Simulation summary

barium niobium oxide (Ba3Nb4O12) in #229, Ca(Ba), 1 in 6 by r2SCAN+SOC (remark: doubtful) -> N(E) within ~0.4 eV of EF 0.178 states/eV per atom
(100)-oriented Cd2ZnSeTe2 surface in #119, 4.4 Å film by rVV10 (remark: doubtful: it includes the strain energy of another functional's geometry) -> surface energy per unit area 0.34 J m⁻²
Ni2Cu4Al intermetallic in #160 by EAM (force field) -> cell volume per atom 12.1 Å3/atom
Zr2N2O in I4/mmm, (100) surface, 10.0 Å film by vdW-DF2 -> valence band maximum below the vacuum level 5.10 eV
yttrium cobalt telluride (Y3CoTe) in #11, (110) slab, 10.4 Å film by DFT (r2SCAN) -> N(E) within ~0.2 eV of EF 0.860 states/eV per atom
strontium lithium copper oxide (SrLiCuO2) in #115 by evGW0@PBEsol -> calculated E_gap 3.23 eV
magnesium gallium aluminum nitride (Mg3GaAlN4) in #9, In(Al), 1 in 4 by hybrid DFT (HSE06) -> ΔE_sub 3.90 eV
gold silver antimonide (Au5AgSb) in #123, Cd(Sb), 1 in 4 by DFT (PBEsol) -> N(E) within ~0.4 eV of EF 0.347 states/eV per atom
M-type GdTaO4 in C2/c, Pb substituting for Ta, 1 in 4 by DFT (r2SCAN) -> ΔE_sub 9.93 eV
Cs2TlSb in Imm2 by DFT (PBEsol) -> cell volume per atom 43.2 Å3/atom
hafnium molybdenum carbide (Hf4MoC5) in #166, neutral V(Hf) (site 2 of 2), 30-atom cell, from the pure elements by hybrid DFT (HSE06) (remark: doubtful: it includes the strain energy of another functional's geometry) -> E_form 10.57 eV
barium bismuth niobium oxide (Ba2BiNbO6) in #12, (010) slab, 6.0 Å film by DFT (PBEsol) -> calculated E_gap 3.07 eV; vs measured: Ba2BiNbO6 (double perovskite, R-3): band gap 2.8 eV (film, 300 K, UV-vis-NIR absorption)
RuNi3Al4 intermetallic in #123 by DFT (PBEsol) -> compression modulus 182 GPa
Mg4HfSnO8 in F-43m, Sb substituting for Sn, 1 in 4 by PET-OMat-S (machine-learned potential) -> ΔE_sub 0.80 eV
In4Ga4P3As5 in #6, Bi(As) (site 3 of 5), 1 in 10 by DFT (PBEsol) -> ΔE_sub 1.09 eV
In5Te2SeS2 in #12 by DFT (PBEsol) -> N(E) within ~0.4 eV of EF 0.433 states/eV per atom
nickel gold antimonide (NiAu2Sb6) in #162 by DFT (PBEsol) -> enthalpy of formation -0.06 eV/atom
Lu3TlC in Pm-3m, Si substituting for C, 1 in 8 by DFT (r2SCAN) -> length of lattice vector a 4.805 Å, mean distance between the dopant and its 6 nearest neighbours 2.551 Å, volume change per atom 3.520 %
hafnium vanadium bromide (HfVBr6) in #162, neutral Hf(i), 24-atom cell by r2SCAN+D3(BJ) -> calculated widest gap in the density of states around EF 0.508 eV, calculated gap between the highest occupied and lowest unoccupied levels 0.000 eV
Nb4Mo intermetallic in #87, (110) slab, 20.6 Å film by DFT (r2SCAN) -> N(E) within ~0.2 eV of EF 1.063 states/eV per atom
Mn2CuAs2O8 in #2 by PBEsol+SOC (remark: doubtful: the moment doesn't fit the electron count, so bands are partly filled on this k-mesh) -> maximum local spin moment 4.369 μB, maximum magnitude of the site-projected orbital moment 0.074 μB
AgCuCdSiTe4 in #82, Ga(Cd), 1 in 5 by AM05 (remark: doubtful) -> net magnetic moment of the simulation cell (spin only) 0.000 μB, maximum local spin moment 0.000 μB
Rh2AgSn4 intermetallic in #166, (10-11) slab, 7.3 Å film by DFT (PBEsol) -> N(E) within ~0.2 eV of EF 0.529 states/eV per atom
HgZnS2 in Pmc21, (010) surface, 13.8 Å film by Stillinger-Weber (force field) -> surface energy per unit area 0.61 J m⁻²